DFT results

HSE06 run on orthorhombic AlGa₂InSb₄ in No. 38 finished: calculated energy gap = 0.74 eV
PBEsol run on LaIrP in I41md finished: volume = 20.1 A^3/atom
PBEsol run on trigonal AlGa₅N₆ in No. 156 (remark: doubtful: two programs disagree under PBEsol) finished: formation energy per atom = -0.72 eV atom⁻¹
HSE06 run on ZnTe in P6422, +2.4% biaxial strain in the (11-20) plane finished: a-axis lattice constant = 4.373 Å, c-axis length = 9.963 Å, ρ_calc = 5.949 g/cc, ⟨dNN⟩ = 2.719 Å, distance from tellurium to the closest atom in its first coordination shell = 2.709 Å, distance from tellurium to the furthest atom in its first coordination sphere = 2.741 Å [measured: unstrained ZnTe (cubic, F-43m): density 5.51 g/cm³ (298 K)]
PET-OMAD-S (machine-learned potential) run on orthorhombic palladium diantimonide in No. 58 finished: arithmetic mean of the Voigt and Reuss shear moduli = 26.57 GPa, VRH Young's modulus = 72.49 GPa, νH = 0.364, longitudinal acoustic velocity (polycrystalline average) = 3.877 km s⁻¹, vt (polycrystal) = 1.791 km s⁻¹, θD from the mean sound velocity = 210.0 K
r2SCAN run on cubic KNaSe in No. 216 finished: calculated energy gap = 2.61 eV
HISS+SOC run on hexagonal NiRu₅ in No. 187 finished: calculated energy gap = 0.00 eV
PBEsol run on cubic Bi₁₂O₂₀Sn in No. 197, -1.2% uniaxial strain along [111] finished: lowest ω_opt(Γ) (< 0 if imaginary) = 47.02 cm⁻¹
LDA+SOC run on PtNi in R-3m, +1% biaxial strain in the (11-20) plane finished: N(E) within ~0.2 eV of EF = 1.655 states/eV per atom, max. atomic spin moment ms = 0.700 Bohr magnetons, magnitude of the largest atomic orbital magnetic moment = 0.068 Bohr magnetons [measured: unstrained Ni0.5Pt0.5 (alloy, Fm-3m): ordered moment 0.28 μB (for Ni, magnetic diffuse neutron scattering)]
LDA run on hexagonal Al₆Hf₂Zr in No. 191 (remark: doubtful: it includes the strain energy of another functional's geometry) finished: formation energy per atom = -0.38 eV atom⁻¹
PBEsol run on monoclinic Bi₂O₇Si₂ in No. 12, at 12 GPa finished: lowest ω_opt(Γ) (< 0 if imaginary) = 68.72 cm⁻¹, direction-averaged optical dielectric constant = 4.609, polarization-averaged long-wavelength refractive index = 2.147
CAM-B3LYP run on orthorhombic BiCdPSi in No. 24 finished: volume = 26.8 A^3/atom
HISS run on B11 CuTi, +1.5% shear strain between [100] and [001] finished: N(E) within ~0.2 eV of EF = 0.412 states/eV per atom, average electron speed at the Fermi level = 4.899 10⁵ m/s, strain-induced change in total energy = 0.690 meV per atom, shear stress = 1.131 GPa
HSE06 run on rhombohedral Cd₃HgS₂Se₂ in No. 160, +3% biaxial strain in the (10-10) plane, other dimensions held finished: calculated energy gap = 0.94 eV
PBEsol run on hexagonal B₈Lu₃Sc in No. 191 (remark: doubtful) finished: highest Gamma-point phonon wavenumber of the calculated cell = 737.0 cm⁻¹
HSE06 run on rhombohedral Al₂InO₆Y in No. 148 finished: calculated min. direct gap = 5.680 eV
PBEsol run on Cu2InGaTe4 in I-4, +2.25% biaxial strain in the (110) plane, other dimensions held finished: strain-induced change in total energy = 10.49 meV per atom, ⟨σ∥⟩ (tension positive) = 2.505 GPa
PET-OMat-S (machine-learned potential) run on monoclinic NbRu₂Ti in No. 12 finished: volume = 15.4 A^3/atom
LDA run on tetragonal HfPd₃Zn₂ in No. 123 finished: N(E) within ~0.4 eV of EF = 0.455 states/eV per atom
r2SCAN run on GaBAs2 in R3m finished: calculated min. direct gap = 0.604 eV
PBEsol run on β-cristobalite-type GeO2 in I-42d, +1% biaxial strain in the (001) plane (remark: without LO-TO splitting) finished: highest-frequency Γ mode without LO–TO splitting = 909 cm⁻¹ [measured: unstrained GeO2 (rutile, P42/mnm): highest zone-centre phonon 870 cm⁻¹ (single crystal, B2g, Raman)]
PBEsol run on rhombohedral F₆GaNi in No. 148 (remark: doubtful) finished: lowest ω_opt(Γ) (< 0 if imaginary) = -94.63 cm⁻¹
HSE06 run on rhombohedral O₈Pt₄Sr in No. 166, on the lattice of SrNi4O8 finished: calculated energy gap = 0.00 eV
HSE06 run on cubic strontium titanate, +2.25% shear strain between [110] and [001] finished: calculated min. direct gap = 3.587 eV [measured: unstrained SrTiO3 (cubic perovskite, Pm-3m): smallest direct gap 3.77 eV (single crystal, 300 K, spectroscopic ellipsometry)]